PET-OMat-S (machine-learned potential) run on monoclinic AlAgMgTe₃ in Cm finished: cell volume per atom = 32.6 A^3/atom
r²SCAN run on monoclinic BeCd₂MgTe₄ in Pm finished: cell volume per atom = 31.5 A^3/atom
GGA-PBEsol run on tetragonal sodium hydrogen selenate in I4̄ finished: cell volume per atom = 11.9 A^3/atom; vs observed: NaHSeO4 (P21/c): volume = 13.01 Å³/atom (diffraction)
GGA-PBEsol run on Sc2Au4Cu2B in I4/mmm finished: cell volume per atom = 15.6 A^3/atom
GGA-PBEsol run on full-Heusler SnCo₂Sc, at 10 GPa finished: cell volume per atom = 13.5 A^3/atom; vs observed: SnCo2Sc (Fm-3m) at ambient pressure: volume = 14.81 Å³/atom (diffraction)
HSE run on rhombohedral PtMnF₆ in R3̄, +1% [112̄0] uniaxial strain finished: cell volume per atom = 14.4 A^3/atom; vs observed: unstrained PtMnF6 (R-3): volume = 13.30 Å³/atom (diffraction)
GFN1-xTB (tight binding) run on monoclinic ordered GaP₀.₅As₀.₅ in P2₁/m finished: cell volume per atom = 24.4 A^3/atom
rev-vdW-DF2 run on AuPS2 in Pm, +1% biaxial strain in the (100) plane finished: cell volume per atom = 22.4 A^3/atom
SCAN run on tetragonal PtRh₂YB in P4/mmm finished: cell volume per atom = 14.7 A^3/atom
PET-OMat-S+D3(BJ) (machine-learned potential) run on chalcopyrite copper gallium telluride in I4̄2d finished: cell volume per atom = 26.9 A^3/atom
HSE run on rocksalt indium monoselenide, +1% [001] uniaxial strain finished: cell volume per atom = 25.2 A^3/atom
r²SCAN run on rhombohedral ZnK₂Cs₂P₂ in R3̄m, +1.5% (112̄0) biaxial strain finished: cell volume per atom = 39.5 A^3/atom
GGA-PBEsol run on Cs2ZnSnCl6 in Fm-3m finished: cell volume per atom = 28.3 A^3/atom
SOGGA11-X run on cubic Ca₄LiB₃N₆ in Im3̄m finished: cell volume per atom = 12.9 A^3/atom; vs observed: volume = 12.86 Å³/atom (diffraction)
MACE-MPA-0+D3(BJ) (machine-learned potential) run on monoclinic ordered AlP₀.₆₂₅Sb₀.₃₇₅ in Pm, +1.5% (010) biaxial strain finished: cell volume per atom = 23.4 A^3/atom
r²SCAN run on rhombohedral ordered In₀.₂Ga₀.₈Sb₀.₆As₀.₄ in R3m finished: cell volume per atom = 27.6 A^3/atom
r²SCAN run on monoclinic ordered BaZn₁.₅Cd₀.₅O₃ in C2 finished: cell volume per atom = 14.0 A^3/atom
r²SCAN run on orthorhombic Al₃PAsSb in C222, -2% [010] uniaxial strain finished: cell volume per atom = 23.9 A^3/atom
HISS run on tetragonal Mn₄Fe in I4/m, at 4 GPa finished: cell volume per atom = 16.3 A^3/atom
r²SCAN run on monoclinic CaC₂N₂Se₂ in C2/c finished: cell volume per atom = 18.9 A^3/atom
r2SCAN+SOC run on cubic Al₂Hg in Fm3̄m finished: cell volume per atom = 20.1 A^3/atom
r²SCAN run on rhombohedral PtRu in R3̄m finished: cell volume per atom = 14.4 A^3/atom
GGA-PBEsol run on cubic Cu₂Ni₆C in Fm3̄m finished: cell volume per atom = 10.2 A^3/atom
HSE run on monoclinic LiNi₄Sb in C2/m finished: cell volume per atom = 12.0 A^3/atom